crystal, symmetry, system, functional, result, lab value
Ti, Im-3m, -, PBE, ρ_calc 4.607 g/cm3; mean nearest-neighbor separation 2.819 Å; lattice parameter a 3.256 Å; Ti-site bond length averaged over the 8 nearest neighbours 2.819 Å, "density = 4.35 g/cm³ (β (bcc)), a = 3.307 Å (β, bcc, above 882 C)"
InGaScAlSe6, "Cm, monoclinic", -, PBE, ρ_calc 4.982 g/cm3; mean nearest-neighbor separation 2.546 Å; lattice parameter a 17.90 Å; b lattice parameter 3.879 Å; cell parameter along the c axis 7.369 Å; conventional unit cell angle β 107.9 °, -
Ag-In compound Ag2In3, "C2/m, monoclinic", -, PBEsol, ρ_calc 8.815 g/cm3, -
rock-salt PbTe, Fm-3m, -, PBE, ρ_calc 7.899 g/cm3; mean nearest-neighbor separation 3.277 Å; lattice parameter a 6.554 Å; Pb-site bond length averaged over the 6 nearest neighbours 3.277 Å, "density = 8.15 g/cm³ (altaite, natural mineral), a = 6.466 Å"
lithium copper chloride Li5CuCl6, "C2/m, monoclinic", -, LDA, ρ_calc 2.814 g/cm3; mean nearest-neighbor separation 2.469 Å; lattice parameter a 18.17 Å; b lattice parameter 3.516 Å; cell parameter along the c axis 6.082 Å; conventional unit cell angle β 109.2 °, -
Ir-Cu-Al compound IrCuAl2, "P4mm, tetragonal", -, r2SCAN, ρ_calc 9.403 g/cm3; mean nearest-neighbor separation 2.509 Å; lattice parameter a 3.209 Å; cell parameter along the c axis 5.313 Å; Ir-site bond length averaged over the 12 nearest neighbours 2.742 Å, -
MoAl, R-3m, -, PBEsol, ρ_calc 6.692 g/cm3; mean nearest-neighbor separation 2.761 Å; lattice parameter a 2.806 Å; cell parameter along the c axis 13.42 Å; Al-site bond length averaged over the 12 nearest neighbours 2.784 Å, -
MoZrTi2Si4, Pmmm, -, PBEsol, ρ_calc 5.470 g/cm3; mean nearest-neighbor separation 2.572 Å; lattice parameter a 3.572 Å; b lattice parameter 4.454 Å; cell parameter along the c axis 7.541 Å; Mo-site bond length averaged over the 12 nearest neighbours 2.822 Å, -
Ce-Zr-Ni compound CeZrNi4, "F-43m, cubic", -1% biaxial strain in the (001) plane, PBEsol, ρ_calc 9.211 g/cm3; mean nearest-neighbor separation 2.578 Å; d_min(Zr–first shell) 2.867 Å; longest center-to-vertex distance in the Zr coordination polyhedron 3.011 Å; (001) out-of-plane strain 1.129 %, -
indium gallium antimonide InGa2Sb3, "Imm2, orthorhombic", -, PBE, ρ_calc 5.344 g/cm3; mean nearest-neighbor separation 2.718 Å; lattice parameter a 4.493 Å; b lattice parameter 13.48 Å; cell parameter along the c axis 6.358 Å; Sb-site bond length averaged over the 4 nearest neighbours 2.754 Å, -
PdSe, F-43m, -, PBE, ρ_calc 6.642 g/cm3; mean nearest-neighbor separation 2.469 Å; lattice parameter a 5.702 Å; minimum Pd–neighbor distance d_min 2.469 Å, PdSe (P42/m): density = 7.8 g/cm³
YbSnWO6, P4mm, -, PBEsol, ρ_calc 7.935 g/cm3; mean nearest-neighbor separation 1.979 Å; lattice parameter a 3.863 Å; Sn-site bond length averaged over the 5 nearest neighbours 2.005 Å, -
tungsten chromium oxide W2CrO9, "P-3m1, trigonal", -, PBEsol, ρ_calc 5.996 g/cm3; mean nearest-neighbor separation 1.843 Å; lattice parameter a 5.276 Å; cell parameter along the c axis 6.474 Å; Cr-site bond length averaged over the 6 nearest neighbours 1.803 Å, -
indium gold selenide InAuSe, "Cmme, orthorhombic", -, PBE, ρ_calc 6.240 g/cm3; mean nearest-neighbor separation 2.630 Å; lattice parameter a 6.073 Å; b lattice parameter 10.86 Å; Se-site bond length averaged over the 2 nearest neighbours 2.456 Å, -
GeZrO4, "P-4m2, tetragonal", -, PBEsol, ρ_calc 5.997 g/cm3; mean nearest-neighbor separation 1.947 Å; lattice parameter a 3.429 Å; cell parameter along the c axis 5.365 Å; Ge-site bond length averaged over the 4 nearest neighbours 1.916 Å, -
fluorite-type ScH2, "Fm-3m, cubic", -, PBEsol, ρ_calc 2.951 g/cm3; mean nearest-neighbor separation 2.047 Å; lattice parameter a 4.728 Å; Sc-site bond length averaged over the 8 nearest neighbours 2.047 Å, "density = 2.851 g/cm³ (CaF2 type, 298 K), a = 4.783 Å (diffraction)"